rhombohedral Zn3In2Te6 (R3) was studied in r²SCAN+rVV10, where its theoretical direct band gap equals 1.21 eV. InTeS (P21/c) was studied in HSE06, where its theoretical direct band gap equals 1.04 eV. Ag2BeSiTe4 (I-4) was studied in HSE06+D3, where its theoretical direct band gap equals 2.03 eV, its theoretical band gap including spin-orbit coupling equals 1.61 eV, its ρ equals 5.97 g/cm3 and its E_compound − E_competing phases equals 6 meV/atom. Within HSE06, normal spinel Mg2TiO4 is found to have a theoretical direct band gap of 6.30 eV. hexagonal MgTa2N3 (P63/mcm) was studied in HSE06, where its theoretical direct band gap equals 0.16 eV and its theoretical band gap including spin-orbit coupling equals 0.00 eV. tetragonal Nb4O5 (P42/nmc) was studied in HSE06, where its theoretical direct band gap equals 0.90 eV. In experiments on SnSe (Pnma), the smallest direct gap is 1.07 eV (orthorhombic (GeS-type, Pnma), single crystal, 20 K, photoreflectance) and the band gap is 0.9 eV (orthorhombic GeS type). alpha-SnSe was studied in HSE06, where its theoretical direct band gap equals 1.07 eV and its theoretical band gap including spin-orbit coupling equals 0.90 eV. In the lab, MnP4 (monoclinic 8-layer (8L), C2/c) shows a band gap of 0.28 eV (single crystal, thermal gap, twice the resistivity activation energy, resistivity vs temperature). 2-MnP4 was studied in HSE06, where its theoretical direct band gap equals 1.70 eV. Within HSE06, orthorhombic Mg4TeSe2S (Pmn21) is found to have a theoretical direct band gap of 3.60 eV, a ρ of 3.19 g/cm3 and an E_compound − E_competing phases of 16 meV/atom. Experiment gives AgInO2 (R-3m) a smallest direct gap of 3.0 eV (3-layer polytype, powder, diffuse reflectance) and a band gap of 1.9 eV (α, delafossite). Within HSE06+D3, delafossite AgInO2 (R-3m) is found to have a theoretical direct band gap of 2.64 eV, a theoretical band gap including spin-orbit coupling of 1.69 eV, a ρ of 7.35 g/cm3 and an E_compound − E_competing phases of -10 meV/atom. Within HSE06, monoclinic La2O(CN2)2 (C2/c) is found to have a theoretical direct band gap of 4.74 eV and a theoretical band gap including spin-orbit coupling of 4.52 eV. tetragonal AgHg2GaS4 (I-4) (non-spin-polarized) was studied in r²SCAN+rVV10, where its theoretical direct band gap equals 0.46 eV. trigonal CsScW2O8 (P-3m1) was studied in HSE06, where its theoretical direct band gap equals 5.82 eV and its theoretical band gap including spin-orbit coupling equals 5.72 eV. Within HSE06, double perovskite Cs2LiLuCl6 is found to have a theoretical direct band gap of 6.76 eV. tetragonal Ba3Tm2O6 (I4/mmm) was studied in HSE06 (remark: 4f levels left out), where its theoretical direct band gap equals 3.90 eV and its theoretical band gap including spin-orbit coupling equals 3.91 eV. trigonal Mg2Mn2Ta2O9 (P-3c1) was studied in HSE06, where its theoretical direct band gap equals 4.45 eV and its theoretical band gap including spin-orbit coupling equals 4.18 eV. tetragonal Cs2MgSnTe4 (I-42m) was studied in HSE06, where its theoretical direct band gap equals 2.20 eV and its theoretical band gap including spin-orbit coupling equals 1.55 eV. tetragonal CdBeO2 (I-42d) was studied in r²SCANh, where its theoretical direct band gap equals 2.83 eV, its theoretical band gap including spin-orbit coupling equals 2.75 eV, its ρ equals 6.20 g/cm3 and its E_compound − E_competing phases equals 111 meV/atom. Experiment gives As2TeSe2 (amorphous) an optical gap of 1.01 eV (optical absorption edge). Within HSE06, monoclinic As2TeSe2 (P21/c) is found to have a theoretical direct band gap of 1.85 eV and a theoretical band gap including spin-orbit coupling of 1.62 eV. Measurements on SrCuSF (P4/nmm) find a band gap of 3.1 eV. Within r2SCAN, SrCuSF (P4/nmm) is found to have a theoretical direct band gap of 2.04 eV. Within HSE06, cubic SiF4 (I-43m) is found to have a theoretical direct band gap of 10.73 eV. Within HSE06, cubic CuAlCr4S8 (F-43m) is found to have a theoretical direct band gap of 2.12 eV. SrMg2Bi2 (P-3m1) was studied in HSE06, where its theoretical direct band gap equals 1.13 eV and its theoretical band gap including spin-orbit coupling equals 0.48 eV. Within HSE06, monoclinic Na2ZnGeO4 (Pc) is found to have a theoretical direct band gap of 4.65 eV and a theoretical band gap including spin-orbit coupling of 4.60 eV. Within HSE06, monoclinic Bi3(Se2O5)(SeO3)3F (P21) is found to have a theoretical direct band gap of 4.88 eV and a theoretical band gap including spin-orbit coupling of 4.23 eV. Within HSE06, monoclinic BiTeSe (C2/m) is found to have a theoretical direct band gap of 0.77 eV. cubic Ca2SiO4 (Fd-3m) was studied in HSE06, where its theoretical direct band gap equals 4.43 eV. Within HSE06, triclinic AgH2As3O9 (P-1) is found to have a theoretical direct band gap of 2.78 eV and a theoretical band gap including spin-orbit coupling of 2.67 eV. Experimentally, SiC (3C, F-43m) has a smallest direct gap of 5.8 eV (X5v-X1c critical point transition, assigned with band calculation, reflectivity). Within HSE06, 8H-SiC (P63mc) is found to have a theoretical direct band gap of 3.85 eV. AgCuCdSiS4 (Pc) was studied in HSE06, where its theoretical direct band gap equals 2.26 eV. CuHg2GaSe4 (I-42m) was studied in HSEsol, where its theoretical direct band gap equals 0.49 eV, its ρ equals 7.15 g/cm3 and its E_compound − E_competing phases equals 15 meV/atom. Within HSEsol, tetragonal Si2BP (I-42d) is found to have a theoretical direct band gap of 0.85 eV, a ρ of 2.72 g/cm3 and an E_compound − E_competing phases of 46 meV/atom.